Rh3PtAl4 (space group Pmmm) | HSE06 (remark: without LO-TO splitting) | ω_max(Γ) 337 cm^-1
LaLuS3 (space group Cmcm, No. 63) | r2SCAN (remark: without LO-TO splitting) | ω_max(Γ) 352 cm^-1
InGa2BSb3P (space group Cm, No. 8), under biaxial strain of +2% in the (010) plane, other dimensions fixed | PET-OMat-S (machine-learned potential) (remark: without LO-TO splitting) | ω_max(Γ) 548 cm^-1
Ag5Pd (space group R32, No. 155) | PBEsol (remark: without LO-TO splitting) | ω_max(Γ) 186 cm^-1
LiIrTe2 (space group P-3m1) | PBEsol (remark: without LO-TO splitting) | ω_max(Γ) 313 cm^-1
Ru3Pt2Ni (space group P4/mmm, No. 123), biaxially strained by +0.75% in the (100) plane | MACE-MPA-0 (machine-learned potential) (remark: without LO-TO splitting) | ω_max(Γ) 197 cm^-1
GeSi5 (space group I-4m2), -3% uniaxial strain along [110] | r2SCAN (remark: without LO-TO splitting) | ω_max(Γ) 512 cm^-1
Ru2RhAl3 (space group Cmmm, No. 65) | PBEsol (remark: without LO-TO splitting) | ω_max(Γ) 350 cm^-1
Cs2SrMgBr6 (space group Fm-3m, No. 225) | MACE-MPA-0 (machine-learned potential) (remark: without LO-TO splitting) | ω_max(Γ) 193 cm^-1
AsNO (space group I2_12_12_1, No. 24) | PBEsol (remark: without LO-TO splitting) | ω_max(Γ) 938 cm^-1
In4Ni4BiSb3 (space group P-43m, No. 215) | r2SCAN (remark: without LO-TO splitting) | ω_max(Γ) 183 cm^-1
Sc2Ga2AlAs5 (space group I-4m2, No. 119) | PET-OMAD-S (machine-learned potential) (remark: without LO-TO splitting) | ω_max(Γ) 354 cm^-1
La2NiO2 (space group I4/mmm, No. 139), in the La2NiN2 lattice | PBEsol (remark: without LO-TO splitting) | ω_max(Γ) 573 cm^-1
NbAl (space group Cmcm, No. 63) | r2SCAN (remark: without LO-TO splitting) | ω_max(Γ) 475 cm^-1
CaSn2S3 (space group I4/mmm) | r2SCAN (remark: without LO-TO splitting) | ω_max(Γ) 222 cm^-1
Cd2BeSeTe2 (space group Imm2, No. 44) | r2SCAN (remark: without LO-TO splitting) | ω_max(Γ) 435 cm^-1
InAl3P3Sb (space group Pmm2, No. 25), biaxially strained by -3% in the (001) plane | HSE06 (remark: without LO-TO splitting) | ω_max(Γ) 457 cm^-1
SrOs2O6 (space group P-31m, No. 162), biaxially strained by +0.5% in the (0001) plane | LDA (remark: without LO-TO splitting) | ω_max(Γ) 681 cm^-1
rutile-type ZrO2, pressurized to 4 GPa | PET-OMat-S (machine-learned potential) (remark: without LO-TO splitting) | ω_max(Γ) 769 cm^-1; vs lab value: ZrO2 (monoclinic, P21/c) at ambient pressure: highest zone-centre phonon 757 cm⁻¹ (highest Raman-active mode, Raman spectroscopy)
Ga7NAs6 (space group I-4m2, No. 119) | GFN1-xTB (tight binding) (remark: without LO-TO splitting) | ω_max(Γ) 349 cm^-1
CaAuO2 (space group C2/m) | PET-OMAD-S (machine-learned potential) (remark: without LO-TO splitting) | ω_max(Γ) 584 cm^-1
Rb2LaBiTe4 (space group P2/m, No. 10), in the Cs2LaBiTe4 lattice | r2SCAN (remark: without LO-TO splitting) | ω_max(Γ) 135 cm^-1
calcium titanate-type MgAl2O4, +2.25% uniaxial deformation along [100] | r2SCAN (remark: without LO-TO splitting) | ω_max(Γ) 807 cm^-1; vs lab value: unstrained MgAl2O4 (cubic spinel, Fd-3m): highest zone-centre phonon 768 cm⁻¹ (single crystal, confocal Raman)
CsTlIn2I4 (space group P2/m) | SevenNet-l3i5 (machine-learned potential) (remark: without LO-TO splitting) | ω_max(Γ) 69 cm^-1